Calculated properties

RPBE run on half-Heusler LiZnP finished: volume = 16.4 Å³/atom; vs experimental value: volume 16.08 Å³/atom (diffraction)
DFT-LDA run on monoclinic Mg3Cd3SeTe5 in Cm, No. 8 finished: volume = 32.2 Å³/atom
r2SCAN meta-GGA run on orthorhombic LaPd2P2 in Fmmm, No. 69 finished: volume = 17.6 Å³/atom
PBE+D3(BJ) run on monoclinic BiSb3STe5 in Cm, No. 8 finished: volume = 30.5 Å³/atom
DFT (PBE) run on Ca3NAs in Pm-3m finished: volume = 21.7 Å³/atom; vs experimental value: Ca3NAs (Pnma): volume 21.54 Å³/atom (diffraction)
SCAN run on Pb2MoWO8 in I-4 finished: volume = 14.6 Å³/atom
DFT (PBEsol) run on cubic Li4Ga4Si3Ge in P-43m, No. 215 finished: volume = 17.0 Å³/atom
DFT (PBEsol) run on monoclinic K2HfF6 in C2/c, No. 15 finished: volume = 14.2 Å³/atom
r²SCAN+D3(BJ) run on rhombohedral WSeTe in R3m, No. 160 finished: volume = 22.9 Å³/atom
PET-OMat-S (machine-learned potential) run on VSiC2 in P3m1 finished: volume = 11.1 Å³/atom
PET-OMAD-S (machine-learned potential) run on cubic AuCdSb in F-43m, No. 216 finished: volume = 23.5 Å³/atom
PET-OMAD-S (machine-learned potential) run on monoclinic Ca2As5P in Cm, No. 8 finished: volume = 21.8 Å³/atom
DFT (PBEsol) run on hexagonal TaGe2 in P6_222, No. 180 finished: volume = 15.8 Å³/atom; vs experimental value: volume 15.79 Å³/atom (diffraction)
DFT (PBE) run on tetragonal Rh2Cu in I4/mcm, No. 140 finished: volume = 13.9 Å³/atom
rigid-ion Morse (force field) run on tetragonal SrTiO3 in I4/mcm (remark: doubtful) finished: volume = 12.1 Å³/atom; vs experimental value: volume 11.84 Å³/atom (diffraction)
PET-MAD-S 1.6 (machine-learned potential) run on monoclinic W6C5 in C2/m, No. 12 finished: volume = 10.8 Å³/atom
SevenNet-0 (machine-learned potential) run on orthorhombic HfZrTiN3 in Imm2, No. 44 finished: volume = 11.3 Å³/atom
GFN1-xTB (tight binding) run on monoclinic In4GaP5 in Cm, No. 8 finished: volume = 25.6 Å³/atom
SevenNet-l3i5 (machine-learned potential) run on monoclinic Sc2AlInGa2N6 in C2, No. 5 finished: volume = 10.8 Å³/atom
DFT (PBEsol) run on cubic Sc3AlN4 in Pm-3m, No. 221 finished: volume = 10.6 Å³/atom
DFT (PBE) run on orthorhombic TaV2C3 in Immm, No. 71 finished: volume = 9.8 Å³/atom
PET-MAD-S 1.6+D3(BJ) (machine-learned potential) run on trigonal MoSeTe in P-3m1, No. 164 finished: volume = 23.1 Å³/atom
PET-MAD-S 1.6 (machine-learned potential) run on ilmenite-type MgGeO3 in R-3, No. 148 finished: volume = 9.7 Å³/atom; vs experimental value: volume 9.67 Å³/atom (diffraction)
rigid-ion Morse (force field) run on orthorhombic ZrSi2O6 in C222, No. 21 finished: volume = 17.7 Å³/atom